DFT results

cubic CrGe (space group P2$_1$3) by DFT (r2SCAN) -> dω_max/dP 5.9 cm-1/GPa, −d ln ω$_{max}$/d ln V 1.54, minimum mode Grüneisen parameter for frequencies at or above 50 cm-1 1.4, bulk modulus 74 GPa
T-Mg$_3$Mn$_2$Al$_{18}$ by DFT (r2SCAN) -> dω_max/dP 7.6 cm-1/GPa, −d ln ω$_{max}$/d ln V 1.54, minimum mode Grüneisen parameter for frequencies at or above 50 cm-1 0.5, bulk modulus 80 GPa
cubic Lu$_3$Ni$_6$Si$_2$ (space group Im$\bar{3}$m) by DFT (r2SCAN) -> dω_max/dP 4.6 cm-1/GPa, −d ln ω$_{max}$/d ln V 1.72, minimum mode Grüneisen parameter for frequencies at or above 50 cm-1 0.8, bulk modulus 139 GPa
Zr5TaSi4 (space group P4/m) by DFT (r2SCAN) -> dω_max/dP 4.7 cm-1/GPa, −d ln ω$_{max}$/d ln V 1.67, minimum mode Grüneisen parameter for frequencies at or above 50 cm-1 1.0, bulk modulus 148 GPa
tetragonal CaZn$_2$Al$_2$ (space group I4/mmm) by DFT (r2SCAN) -> dω_max/dP 8.0 cm-1/GPa, −d ln ω$_{max}$/d ln V 1.98, minimum mode Grüneisen parameter for frequencies at or above 50 cm-1 1.3, bulk modulus 69 GPa
D88 Ti$_5$Si$_3$ by DFT (r2SCAN) -> dω_max/dP 4.8 cm-1/GPa, −d ln ω$_{max}$/d ln V 1.57, minimum mode Grüneisen parameter for frequencies at or above 50 cm-1 -0.1, bulk modulus 147 GPa [observed: bulk modulus 140 GPa (single crystal, Hill average of elastic constants measured by resonance)]
orthorhombic Ti$_3$SnO$_8$ (space group Immm) by DFT (r2SCAN) -> dω_max/dP 5.5 cm-1/GPa, −d ln ω$_{max}$/d ln V 1.54, minimum mode Grüneisen parameter for frequencies at or above 50 cm-1 -5.3, bulk modulus 223 GPa
monoclinic PdSeO$_4$ (space group C2/c) by DFT (r2SCAN) -> dω_max/dP 2.8 cm-1/GPa, −d ln ω$_{max}$/d ln V 0.05, minimum mode Grüneisen parameter for frequencies at or above 50 cm-1 -1.3, bulk modulus 14 GPa
orthorhombic Er$_3$Ag$_3$Ga$_8$ (space group Immm) by DFT (r2SCAN) -> dω_max/dP 4.5 cm-1/GPa, −d ln ω$_{max}$/d ln V 1.69, minimum mode Grüneisen parameter for frequencies at or above 50 cm-1 1.57, bulk modulus 91 GPa
CaCu5-type LaCu$_5$ by DFT (r2SCAN) -> dω_max/dP 5.0 cm-1/GPa, −d ln ω$_{max}$/d ln V 2.22, minimum mode Grüneisen parameter for frequencies at or above 50 cm-1 0.5, bulk modulus 107 GPa
tetragonal Zr$_2$Ir (space group I4/mcm) by DFT (r2SCAN) -> dω_max/dP 3.0 cm-1/GPa, −d ln ω$_{max}$/d ln V 2.02, bulk modulus 138 GPa
B2AsP (space group I-42d) by DFT (r2SCAN) -> dω_max/dP 6.3 cm-1/GPa, −d ln ω$_{max}$/d ln V 1.23, minimum mode Grüneisen parameter for frequencies at or above 50 cm-1 0.21, bulk modulus 155 GPa
3R-YCuO$_2$ by DFT (r2SCAN) -> dω_max/dP 6.1 cm-1/GPa, −d ln ω$_{max}$/d ln V 1.12, minimum mode Grüneisen parameter for frequencies at or above 50 cm-1 0.0, bulk modulus 124 GPa
tetragonal Ga$_4$SnSb$_2$Te (space group I$\bar{4}$2m) by r²SCAN+rVV10 -> dω_max/dP 5.2 cm-1/GPa, −d ln ω$_{max}$/d ln V 1.10, minimum mode Grüneisen parameter for frequencies at or above 50 cm-1 -1.9, bulk modulus 51 GPa
monoclinic YSi$_2$ (space group C2/m) by DFT (r2SCAN) -> dω_max/dP 6.9 cm-1/GPa, −d ln ω$_{max}$/d ln V 1.47, minimum mode Grüneisen parameter for frequencies at or above 50 cm-1 1.12, bulk modulus 91 GPa
orthorhombic YbCoGe$_2$ (space group Cmcm) by DFT (r2SCAN) -> dω_max/dP 4.9 cm-1/GPa, −d ln ω$_{max}$/d ln V 1.56, minimum mode Grüneisen parameter for frequencies at or above 50 cm-1 0.9, bulk modulus 99 GPa